Calculated properties

formula & symmetry & system & functional & remark & result & experimental value \\
\hline
triclinic NiTeO$_{2}$ & P1, triclinic & neutral nickel vacancy defect (site 4 of 4), 32-atom cell & rMS-RPBEl & - & calculated HOMO-LUMO energy gap ΔE$_{HL}$ 0.142 eV & - \\
(111)-oriented cubic dinickel boride surface & Fm$\bar{3}$m, cubic & 8.3 Å film & vdW-DF2 & - & work function Φ 4.6 eV & - \\
Sc2RhZn & P4/mmm & - & r2SCAN & - & density of states N(E) averaged over approximately E$_{F}$ ± 0.2 eV 0.564 states/eV per atom; average Fermi velocity 4.786 10⁵ m/s & - \\
(11$\bar{2}$0)-oriented rhombohedral IrCuS$_{2}$ surface & R$\bar{3}$m, rhombohedral & 10.7 Å film & rev-vdW-DF2 & - & calculated lowest direct bandgap 0.227 eV & - \\
TiSe2 & - & S substituting for Se in a sheet, 1 in 24 & PBEsol & - & calculated HOMO-LUMO energy gap ΔE$_{HL}$ 0.000 eV & - \\
monoclinic Sc$_{4}$Te$_{4}$Se & C2/m, monoclinic & bromine substituting for tellurium (5-fold site), 1 in 12 & PBEsol & - & substitutional energy -0.2 eV & - \\
(100)-oriented tetragonal CuRhZrSi$_{2}$ surface & I$\bar{4}$m2, tetragonal & 5.6 Å film & HSE06 & doubtful: it includes the strain energy of another functional's geometry & E$_{surf}$ 2.3 J/m2 & - \\
(100)-oriented tetragonal Co$_{2}$CaSi$_{2}$N surface & I4/mmm, tetragonal & 5.5 Å film & PBEsol & - & work function Φ 4.2 eV & - \\
(100)-oriented tetragonal PdKCsH$_{4}$ surface & I$\bar{4}$m2, tetragonal & 12.1 Å film & PBEsol & - & E$_{surf}$ 0.1 J/m2 & - \\
tetragonal Al$_{3}$Cu$_{2}$Rh & P4/mmm, tetragonal & lead substituting for aluminum (next to 6 Al, 4 Cu and 4 Rh), 1 in 12 & PBEsol & - & substitutional energy 2.8 eV & - \\
MnPt2Cu6 & C2/m & (100) surface, 10.5 Å film & r2SCAN & not the ground state & work function Φ 4.3 eV & - \\
Ca2AsH & P4/nmm & (100) surface, 10.9 Å film & SevenNet-l3i5 (machine-learned potential) & - & E$_{surf}$ 0.5 J/m2 & - \\
K3OBr & P4/mbm & (100) surface, 18.2 Å film & mBEEF & - & conduction band minimum below the vacuum level 1.0 eV & - \\
monoclinic NbMoWC$_{3}$ & Pm, monoclinic & - & MS-B86bl & - & density of states N(E) averaged over approximately E$_{F}$ ± 0.4 eV 0.454 states/eV per atom & - \\
tetragonal CuMo$_{4}$Nb$_{5}$ & P4/mmm, tetragonal & neutral copper on the molybdenum site (8-fold site), 40-atom cell, from the pure elements & r2SCAN+SOC & doubtful: it includes the strain energy of another functional's geometry & energy of formation 0.9 eV & - \\
tetragonal ytterbium rhodium silicide & I4/mmm, tetragonal & palladium substituting for rhodium, 1 in 10 & r2SCAN & - & substitutional energy 0.7 eV & - \\
trigonal SnPb$_{2}$Se$_{2}$Te & P$\bar{3}$m1, trigonal & iodine substituting for tellurium, 1 in 4 & HSE06 & - & calculated largest gap near E$_{F}$ 0.214 eV; calculated HOMO-LUMO energy gap ΔE$_{HL}$ 0.000 eV & - \\
tetragonal Cu$_{4}$NiPt$_{4}$ & I4/mmm, tetragonal & - & PBEsol & - & density of states N(E) averaged over approximately E$_{F}$ ± 0.2 eV 0.846 states/eV per atom; isotropic shear modulus μ (Hill approximation) 65.95 GPa; Hill-averaged Young's modulus 180.2 GPa; elastic modulus C$_{11}$ 328.6 GPa; elastic modulus C$_{12}$ 155.4 GPa; elastic modulus C$_{13}$ 199.5 GPa & - \\
monoclinic Al$_{2}$Ni$_{3}$Co$_{2}$ & C2/m, monoclinic & - & r2SCAN & - & density of states N(E) averaged over approximately E$_{F}$ ± 0.2 eV 0.640 states/eV per atom; spin polarization near E$_{F}$ -44.49 %; largest atomic spin magnetic moment 1.750 μ_B & - \\
cubic Al$_{2}$Ta$_{3}$C & P4$_{1}$32, cubic & hafnium substituting for tantalum, 1 in 12 & PET-OMat-S (machine-learned potential) & - & substitutional energy -0.1 eV & - \\
orthorhombic Ni$_{4}$PtCo$_{2}$Fe & Pmmm, orthorhombic & - & r2SCAN & - & unit cell dimension a 3.586 Å; b 3.653 Å; lattice constant c 6.995 Å & - \\
NbW3Mo8 & Cmmm & (010) surface, 4.7 Å film & HSE06 & - & density of states N(E) averaged over approximately E$_{F}$ ± 0.2 eV 1.059 states/eV per atom & - \\
Cu4O3 & I41/amd & - & BLYP & - & density of states N(E) averaged over approximately E$_{F}$ ± 0.4 eV 0.420 states/eV per atom; spin polarization near E$_{F}$ 7.90 %; largest atomic spin magnetic moment 0.299 μ_B & ordered moment 0.46 μB (single crystal, for Cu, single-crystal neutron diffraction) \\
tetragonal NiCuSrP$_{2}$ & I$\bar{4}$m2, tetragonal & cobalt substituting for nickel, 1 in 5 & r2SCAN+rVV10 & - & substitutional energy 0.6 eV & - \\